r2SCAN+rVV10 run on Br4NbO4Re in C2 finished: exfoliation energy = 14.3 meV/Å^2, E_vac − E_CBM of the isolated layer = 6.18 eV
DFT (r2SCAN) run on Ni4ZnGa in Amm2 finished: volume = 11.3 Å^3/atom
DFT (r2SCAN) run on Y2Pt3Zn in P21/m finished: formation enthalpy = -1.11 eV/atom
r2SCAN+U run on Fe2NaNbO6 in R3 finished: max. atomic moment = 3.94 μB, saturation magnetic polarisation J_s = 0.00 T, energy advantage of parallel spin alignment over the best alternative arrangement = -113 meV per magnetic atom
DFT (r2SCAN) run on GaIrPtSiU in P4/nmm finished: formation enthalpy = -0.95 eV/atom
DFT (r2SCAN) run on NaCo(CO3)2 in R-3, no spin finished: G = 53 GPa, E-modulus = 130 GPa
r2SCAN with independent particles and HSE06's gap, at long wavelengths run on CaCu2La2O6 in I4/mmm, gap: HSE06, wavelength: 589, thickness: 500 finished: zero-frequency IPA refractive index n(0) = 2.29, zero-frequency birefringence at the independent-particle level = 0.344
r2SCAN+U run on cobalt(III) fluoride (CoF3) in I41/amd finished: max. atomic moment = 3.15 μB, saturation magnetic polarisation J_s = 0.00 T, energy advantage of parallel spin alignment over the best alternative arrangement = -100.8 meV per magnetic atom [experiment: CoF3 (rhombohedral VF3 type, R-3c): ordered moment 4.4 μB (for Co, neutron diffraction)]
DFT (PBEsol) run on Ti3HgO in Pm-3m finished: calculated density = 8.55 g/cm3, DOS(E_F) = 1.22 per eV per atom
r2SCAN+U run on FeCmO3 in Pnma finished: volume = 11.8 Å^3/atom
DFT (r2SCAN) run on LaNi4Zn in P-6m2 finished: volume = 14.5 Å^3/atom
r2SCAN+rVV10 run on Ba2F6LiNa in Fm-3m finished: volume = 13.3 Å^3/atom
DFT (PBE) run on Ba2Mg2Sb2Se in R-3m finished: magnetization M = 0.00 μ_B/atom
hybrid DFT (HSE06) run on FeLiSe2 in I-42d finished: volume = 23.4 Å^3/atom
DFT (PBE) run on Ga3Ir2Mg3 in P-6m2 finished: volume = 17.1 Å^3/atom
hybrid DFT (HSE06) run on Hf2O6Se in P21/c finished: calculated E_g^dir = 5.12 eV, bandgap calculated with spin–orbit coupling (SOC) = 5.03 eV, calculated density = 8.41 g/cm3, formation energy with respect to competing phases = 146 meV atom⁻¹
DFT (r2SCAN) run on NaTiVO5 in C2/c finished: formation enthalpy = -2.81 eV/atom
r2SCAN+rVV10 run on rhombohedral ZnIn2S4 in R3m finished: formation enthalpy = -0.76 eV/atom
DFT (r2SCAN) run on Ca4Fe2Al2O11 in I4/m finished: volume = 10.8 Å^3/atom
DFT (r2SCAN) run on NiAs-type vanadium monophosphide, NM calculation finished: calculated density = 5.12 g/cm3, cohesive energy per atom = 4.92 eV/atom, DOS(E_F) = 0.606 per eV per atom [experiment: VP (NiAs type, P63/mmc): density 4.7 g/cm³ (298 K)]
DFT (r2SCAN) run on Ba2Ge2OS6Zn in P-421m finished: volume = 25.1 Å^3/atom [experiment: volume 24.96 Å³/atom (diffraction)]
DFT (PBE) run on calcium bromide iodide (CaIBr) in P21/m finished: volume = 43.5 Å^3/atom
hybrid DFT (HSE06) run on BaCuScTe3 in Cmcm finished: calculated electronic band gap = 0.91 eV
DFT (r2SCAN) run on Ni2SeZn in I4/mmm finished: G = 21 GPa, E-modulus = 59 GPa